Calculated properties

compound & space group & system & functional & remark & result & observed \\
\hline
CdTaO3 & Pm-3m & - & DFT-PBEsol & - & formation energy -2.0 eV atom⁻¹ & - \\
Ti$_3$V$_3$C$_4$ & P3m1, no. 156 & - & DFT (LDA) & - & lattice constant a 2.962 Å; lattice parameter c 14.22 Å; volumetric mass density 5.296 g/cm³; average distance from each atom to its closest neighbor 2.019 Å & - \\
Hf$_2$W$_3$N$_5$ & R-3m, no. 166 & - & DFT-PBEsol & - & density of states within about 0.2 eV of the Fermi energy 0.492 states/eV per atom & - \\
La$_2$TiBiO$_6$ & P4/mmm, no. 123 & - & WC & - & V/N 15 Å^3/atom & - \\
VSnSe3S & - & sheet, -1.6% biaxial strain in its plane & DFT-PBE & doubtful & vacuum work function 5.4 eV & - \\
B1 rubidium bromide & - & - & MACE-MPA-0+D3(BJ) (machine-learned potential) & - & V/N 40 Å^3/atom & volume = 40.65 Å³/atom (diffraction) \\
SnPb4S4Se & R3m & - & PBE+rVV10L & - & V/N 27 Å^3/atom & - \\
In$_3$GaO$_6$ & R3, no. 146 & (11-20) biaxial strain, ε = -2.4% & DFT-PBEsol & - & electron effective mass 0.17 mₑ & - \\
MnCl$_2$ (manganese(II) chloride) & C2/m, no. 12 & - & PET-OMat-S (machine-learned potential) & doubtful: it includes the strain energy of another functional's geometry & formation energy -1.3 eV atom⁻¹ & MnCl2 (trigonal, R-3m): formation enthalpy = -481 kJ/mol (298 K) \\
Cd$_2$MnSeTe$_2$ & Imm2, no. 44 & (001) biaxial strain, ε = -2% & DFT (LDA) & doubtful: the gap is so narrow that the bands may be inverted & m$_h$* (harmonic average over directions) 0.091 mₑ & - \\
TiV$_2$NbO$_8$ & Pm, no. 6 & - & PET-OMat-S (machine-learned potential) & doubtful: it relaxed to a cell whose proportions differ from the given one's by over 8% & Voigt–Reuss–Hill shear modulus 25.67 GPa; isotropic Young's modulus in the Voigt–Reuss–Hill (VRH) scheme 70.82 GPa; Poisson's ratio (Voigt–Reuss–Hill average) 0.379; longitudinal acoustic velocity (polycrystalline average) 6.791 km/s; transverse elastic wave velocity in the polycrystal 2.994 km/s; elastic-constant Debye temperature T$_D$ 384.6 K & - \\
Li$_2$PtP$_2$O$_7$ & Imma, no. 74 & - & DFT-PBE & - & formation energy -1.9 eV atom⁻¹ & - \\
Sb$_2$TlP$_3$ & P-6m2, no. 187 & - & DFT-PBEsol & - & volumetric mass density 5.495 g/cm³; average distance from each atom to its closest neighbor 2.553 Å; lattice constant a 4.682 Å; lattice parameter c 8.608 Å; average Tl-site bond length (5 nearest neighbors) 2.900 Å & - \\
Cd$_2$SeS & Pmn2$_1$, no. 31 & (001) biaxial strain, ε = +1% & HSE06@PBE & - & theoretical band gap 1.5 eV & - \\
LuTaO$_4$ (lutetium tantalate) & I-4m2, no. 119 & - & DFT-PBE & - & m$_h$* (harmonic average over directions) 2.946 mₑ & - \\
Pb$_2$Zn$_2$STe$_3$ & Pm, no. 6 & - & DFT-PBEsol & - & formation energy -0.3 eV atom⁻¹ & - \\